First-principles data

r2SCAN+D3(BJ)+SOC run on Nb2TiCN2 (space group No. 139) finished: ΔEf = -1.26 eV/atom
LDA run on AlB2-type TaB2 finished: electronic DOS in a window of about ±0.2 eV centered on the Fermi energy = 0.318 states/eV per atom, average Fermi velocity = 9.035 10⁵ m/s
LDA run on wurtzite ZnO (space group P63mc), +2.4% biaxial strain in the (0001) plane finished: CBM effective mass = 0.15 m₀; vs observed: unstrained ZnO (P63mc): electron mass 0.27 m_e (mean value)
MACE-MPA-0 (machine-learned potential) run on tetragonal LaC2 (space group I4/mmm) finished: V/N = 17.2 Å³ per atom; vs observed: volume 16.95 Å³/atom (diffraction)
r2SCAN run on TaZrC2 (space group No. 187), with the lattice vectors of ZrWC2 finished: electronic DOS in a window of about ±0.2 eV centered on the Fermi energy = 0.519 states/eV per atom, average Fermi velocity = 3.818 10⁵ m/s, Drude plasma energy ħω_p averaged over directions = 4.962 eV, ħω_p,ab = 4.525 eV, unscreened plasma frequency along c = 5.738 eV, ρ × λ (directional average) = 9.569 10⁻¹⁶ Ω m²
PBEsol run on B2 CuPd (space group No. 221) finished: V/N = 13.0 Å³ per atom; vs observed: volume 13.34 Å³/atom (diffraction)
PET-OMat-S (machine-learned potential) run on Ga3RhLa (space group No. 107) finished: incompressibility = 78 GPa
PW91 run on InAlSb2 (space group P3m1) finished: calculated smallest direct gap = 0.441 eV
LDA run on YLa3As4 (space group No. 221) finished: alloy formation enthalpy from the Fm-3m parent compounds YAs and LaAs = 37.24 meV per atom
PBEsol run on Pb2BaP2 (space group No. 164) finished: ΔEf = -0.34 eV/atom
GW (G₀W₀@PBE) run on gamma-CuBr finished: calculated smallest direct gap = 1.303 eV; vs observed: band gap 2.94 eV (cubic, 293 K)
PBEsol run on Al2CuIr (space group No. 187) finished: electronic DOS in a window of about ±0.2 eV centered on the Fermi energy = 0.552 states/eV per atom, VRH shear modulus G = 74.10 GPa, polycrystalline Young's modulus (Hill) = 192.8 GPa, elastic stiffness c11 = 250.7 GPa, elastic stiffness c12 = 94.00 GPa, elastic stiffness c13 = 118.6 GPa
PBEsol run on TiHfN2 (space group No. 187) (remark: without LO-TO splitting) finished: ω_max(Γ) = 687 cm⁻¹
LDA run on GaSrSiH (space group No. 156) finished: calculated band gap Eg = 0.22 eV
LDA run on cubic Rb2GeF6, with the lattice vectors of Rb2PdF6 finished: calculated smallest direct gap = 6.075 eV
MACE-MPA-0 (machine-learned potential) run on cristobalite-type BPO4 (space group No. 82), under 8 GPa pressure finished: V/N = 9.7 Å³ per atom; vs observed: BPO4 (I-4) at ambient pressure: volume 10.38 Å³/atom (diffraction)
PBEsol run on GeC (space group No. 166), +2.4% uniaxial strain parallel to [0001] finished: unit-cell parameter a = 3.214 Å, c lattice constant = 16.76 Å, ρ = 5.624 g/cm³, mean distance to the closest neighbouring atom = 1.786 Å, shortest Ge–neighbor distance in the first coordination shell = 2.000 Å, longest Ge bond length in the first coordination shell = 2.000 Å
WC run on Zr2HfCN2 (space group I4/mmm), on the lattice of Ti2HfCN2 finished: electronic DOS in a window of about ±0.2 eV centered on the Fermi energy = 0.235 states/eV per atom
PBEsol run on KF (space group Fm-3m), +2% biaxial strain in the (001) plane finished: ρ = 2.498 g/cm³, mean distance to the closest neighbouring atom = 2.634 Å, shortest K–neighbor distance in the first coordination shell = 2.634 Å, longest K bond length in the first coordination shell = 2.708 Å, strain component in the direction normal to (001) = -0.798 %; vs observed: unstrained KF (cubic, Fm-3m): density 2.481 g/cm³
r2SCAN+rVV10 run on zincblende GaSb finished: calculated smallest direct gap = 0.478 eV; vs observed: band gap 0.67 eV
PBEsol run on calcite-type ScBO3, under 4.5 GPa pressure finished: CBM effective mass = 1.35 m₀
LDA run on MgZnTe2 (space group R3m) finished: calculated band gap Eg = 1.31 eV
PET-OMAD-S (machine-learned potential) run on zinc-blende ZnS (space group F-43m) (remark: without LO-TO splitting) finished: ω_max(Γ) = 278 cm⁻¹; vs observed: highest zone-centre phonon 276.9 cm⁻¹ (inelastic neutron scattering at room temperature)
PET-OMat-S (machine-learned potential) run on Al2InN3 (space group No. 119), -3% (001) biaxial strain finished: E_strained − E_unstrained = 15.92 meV per atom, mean in-plane stress σ∥ (positive = tensile) = -7.186 GPa
PBEsol run on BaAlSiH (space group P3m1) finished: V/N = 20.4 Å³ per atom
PBEsol run on C15 Al2Ca (space group No. 227) (remark: without LO-TO splitting) finished: ω_max(Γ) = 360 cm⁻¹
r2SCAN run on AlTa (space group No. 221) finished: ΔEf = 0.07 eV/atom; vs observed: AlTa (phase not stated): formation enthalpy -19.2 kcal/mol (298 K)
PET-OMAD-S (machine-learned potential) run on PbLa3Te4 (space group No. 221) finished: VRH shear modulus G = 14.04 GPa, polycrystalline Young's modulus (Hill) = 39.21 GPa, highest zone-center phonon frequency of the computed cell = 142.7 cm⁻¹, alloy formation enthalpy from the Fm-3m parent compounds LaTe and PbTe = 24.45 meV per atom, VRH Poisson's ratio = 0.397, vL (polycrystal) = 3.383 km/s
PET-OMAD-S (machine-learned potential) run on BeZnS2 (space group R3m) finished: elastic stiffness c44 = 39.77 GPa, VRH Poisson's ratio = 0.276, vL (polycrystal) = 6.421 km/s, transverse acoustic velocity vT in polycrystalline form = 3.573 km/s, Debye temperature (elastic) = 463.8 K
r2SCAN run on Ir2PtRh (space group No. 123) finished: ΔEf = 0.25 eV/atom
PBE run on ZnSiN2 (space group No. 160), under biaxial strain of +4.5% in the (11-20) plane, other dimensions fixed finished: calculated band gap Eg = 0.30 eV
LDA run on Pd3NiSc4Sb4 (space group No. 215) finished: ΔEf = -1.08 eV/atom